* Ca2CrNbO6 (C2/m): HSE06 hybrid DFT magnetic moment 0.30 μB per atom
* VAgCd2 (P4/mmm), on the lattice of VCuCd2: r2SCAN meta-GGA magnetic moment 0.00 μB per atom
* C36H22Br3N10 (P-1): HSE06+D3(BJ) magnetic moment 0.01 μB per atom
* MnBeSeTe (#156): r2SCAN meta-GGA magnetic moment 1.25 μB per atom
* CrFe3S6 (#148): N12 magnetic moment 0.14 μB per atom
* ReMo2Se4Te2 (#156): HSEsol magnetic moment 0.10 μB per atom
* V3Ru2Fe (#123), external pressure of 12 GPa: SCAN+rVV10 magnetic moment 0.29 μB per atom
* SrCoPdO6 (#163): DFT (PBEsol) magnetic moment 0.33 μB per atom
* Ti2FeIr2PdZnGa (I212121), -1.2% uniaxial strain along [100]: r2SCAN meta-GGA magnetic moment 0.06 μB per atom
* Mg5Co6Al (Immm): AM05 (remark: doubtful: the result may owe much to the strain of another method's geometry) magnetic moment 0.53 μB per atom
* Ag3CuRu2 (#38), +1.5% (001) biaxial strain, out-of-plane dimension fixed: r2SCAN meta-GGA magnetic moment 0.67 μB per atom
* TiCo2PtAl2 (#38): DFT (PBEsol) magnetic moment 0.13 μB per atom
* Heusler Co2MnGa, (001)-plane biaxial strain: +2.4%: DFT (PBEsol) magnetic moment 1.03 μB per atom; vs observed: unstrained Co2MnGa (L2_1 full Heusler, Fm-3m): saturation moment per atom = 0.975 μB (single crystal, 50 K, vibrating sample magnetometry)
* LaErAg2Si2 (#164): r2SCAN meta-GGA magnetic moment 0.47 μB per atom
* MnNiGa4 (#123), fixed MnNiSi4 cell: SCAN magnetic moment 0.36 μB per atom
* MnIrBi3 (#65): TM magnetic moment 0.76 μB per atom
* TaNbMn2Ni4 (P4/mmm): TM magnetic moment 0.65 μB per atom
* ordered VSnS1.5Se2.5 (#156), AFM, alternating (10-10) planes: MGGAC magnetic moment 0.00 μB per atom
* CrFe2Ru (#139): WC (remark: doubtful) magnetic moment 0.31 μB per atom
* gallium iron oxide (#194), FM configuration: DFT (PBEsol) magnetic moment 1.00 μB per atom; vs observed: FeGaO3 (orthorhombic Pc2_1n, Pna21): saturation moment per atom = 0.09 μB (ceramic, 5 K, vibrating sample magnetometry)
* CoFe2Ni9 (P4/mmm), on the lattice of CoPd2Ni9: DFT (PBEsol) magnetic moment 1.08 μB per atom
* vanadium(II) sulfide (#216): TPSS magnetic moment 1.19 μB per atom
* MnVSe3 (#11), (001)-plane biaxial strain: +0.75%: rVV10 magnetic moment 0.00 μB per atom
* Mg2CoCu3O6 (#6), two-up, one-down spin sequence: DFT (PBEsol) magnetic moment 0.05 μB per atom
* CoPd4Ga5 (#123): r2SCAN meta-GGA magnetic moment 0.09 μB per atom
* CsCl-type CoSi (Pm-3m), -1.5% biaxial strain in the (001) plane: WC magnetic moment 0.25 μB per atom
* Fe5PtPdNi (#38): OFR2 magnetic moment 1.88 μB per atom
* La2NiSe4 (Fmmm): r2SCAN0 magnetic moment 0.00 μB per atom
* Co2AgCu (#166), UUDD spin arrangement: MS-B86bl magnetic moment 0.00 μB per atom
* Au2Cu2O3 (#141): DFT (PBEsol) (remark: doubtful) magnetic moment 0.09 μB per atom
* Ti6Fe7 (#166): r2SCAN-L (remark: doubtful) magnetic moment 0.56 μB per atom
* FeRh4AuGa2 (#123), +3% (001) biaxial strain, out-of-plane dimension fixed: HSE06 hybrid DFT magnetic moment 0.70 μB per atom